1. Ba3LaNiO6 [R-3c]: PBE+U volume per atom 17.0 Å³/atom
2. zincblende TiN: PBEsol crystallographic density Dx 4.354 g cm⁻³, mean nearest-neighbour distance 1.972 Å, a-axis lattice constant 4.553 Å, shortest Ti nearest-neighbor distance 1.972 Å [expt.: TiN (cubic, Fm-3m): density = 5.4 g/cm³ (293 K)]
3. CaLaFe2O6 [Fm-3m]: optB88-vdW computed electronic band gap 0.00 eV
4. SnTe2 [Fd-3m]: PBEsol volume per atom 30.4 Å³/atom
5. Na2MgSiO4 [C2221]: HSE06@PBE computed electronic band gap 5.49 eV
6. ordered AgTa0.5Nb0.5O3 [R3]: SevenNet-0 (machine-learned potential) (remark: without LO-TO splitting) highest Γ-point phonon frequency 889 cm⁻¹
7. MgS [F-43m]: PBEsol computed minimum vertical band gap 3.324 eV
8. Ni2Cu3Al [Pm]: PBEsol D(E) averaged from about 0.4 eV below to about 0.4 eV above EF 0.758 states/eV per atom, spin polarisation in the vicinity of the Fermi level -21.30 %, largest on-site spin moment 0.322 μ_B
9. Zr2Au2Rb2PN3 [Fmm2]: HSE06@PBE computed minimum vertical band gap 1.089 eV
10. body-centered cubic Ni: LDA volume per atom 10.1 Å³/atom [expt.: Ni (Fm-3m): volume = 10.94 Å³/atom (diffraction)]
11. ordered Zr0.5Hf0.5O2 [P-4m2], (001)-plane biaxial strain: +2%: HSE06@PBE computed electronic band gap 5.87 eV
12. ordered InTe0.5Se0.5, 2D sheet: HSE06 (remark: doubtful) ionization energy 6.06 eV
13. SrCaHf2O6 [P4/mmm]: PBEsol+U average electron effective mass 0.48 mₑ
14. GaIn6As7 [R3m], (0001)-plane biaxial strain: +1%: PBE (0001) out-of-plane strain -0.566 %
15. PbSi5C6 [P3m1]: GFN1-xTB (tight binding) (remark: without LO-TO splitting) highest Γ-point phonon frequency 881 cm⁻¹
16. PbBr2 [Cmce], (001)-plane biaxial strain: +3%: PBE0@PBE computed minimum vertical band gap 4.178 eV [expt.: unstrained PbBr2 (Pnma): band gap = 4.1 eV (8 K, two-photon excitation spectroscopy)]
17. MoSeS [P-6m2], (0001)-plane biaxial strain: +1.5%: PBE+D3(BJ) computed electronic band gap 0.40 eV [expt.: MoSeS (P3m1): optical gap = 1.68 eV (film, 1 layer, photoluminescence)]
18. L12 ZnPt3: rVV10 (remark: doubtful) ⟨vF⟩ 3.718 10⁵ m/s
19. W4CoCu [R-3m]: EAM (force field) (remark: doubtful: it relaxed to a cell whose proportions differ from the given one's by over 8%) modulus of rigidity (Hill average) 42.11 GPa, Young's modulus (Voigt–Reuss–Hill average) 118.2 GPa, elastic tensor component C11 260.1 GPa, elastic tensor component C12 175.9 GPa, elastic tensor component C13 176.6 GPa, elastic tensor component C33 259.0 GPa
20. YBO3 [Pm-3m]: TPSS volume per atom 8.3 Å³/atom [expt.: YBO3 (Cmcm): volume = 10.89 Å³/atom (diffraction)]
21. WHfO5 [Amm2]: r2SCAN (remark: doubtful: it includes the strain energy of another functional's geometry) formation energy from the elements -2.83 eV/atom
22. MoIn2O6 [P4_2/mnm]: PBE compression modulus 162 GPa
23. Pt7Sb [Fm-3m]: PBEsol formation energy from the elements -0.10 eV/atom
24. ordered Cs0.5Na1.5S [C2/m], same cell size and shape as CsAg3S2: HSE06 computed electronic band gap 3.07 eV
25. LiHS [Ama2], applied [001]–[010] shear of +2.25%: HSE06 computed minimum vertical band gap 4.626 eV
26. ε-FeSi [P213]: PBE computed electronic band gap 0.15 eV [expt.: band gap = 0.06 eV (cubic, approximate, below 100 K; gap closes at higher temperature)]
27. MgSiO3 [R3c], -0.8% uniaxial strain along [1-100]: PBE+D3(BJ) computed electronic band gap 5.21 eV [expt.: unstrained MgSiO3 (enstatite, Pbca): band gap = 8.8 eV (300 K, normal-incidence specular reflectance)]
28. Cu4Fe [R-3m]: EAM (force field) volume per atom 11.8 Å³/atom
29. Cr3Ru3B [Fd-3m]: PBE net magnetic moment μ 0.00 Bohr magnetons per atom
30. Co2Ag2Ge2O7 [Ama2]: PBE+U formation energy from the elements -1.43 eV/atom
31. CoCu3N [R3m]: revTPSS D(E) averaged from about 0.2 eV below to about 0.2 eV above EF 0.685 states/eV per atom, spin polarisation in the vicinity of the Fermi level -21.40 %, largest on-site spin moment 0.685 μ_B
32. ZrAl2BaO6 [R32]: PBEsol a-axis lattice constant 5.348 Å, cell length c 13.12 Å, crystallographic density Dx 5.802 g cm⁻³, mean nearest-neighbour distance 1.996 Å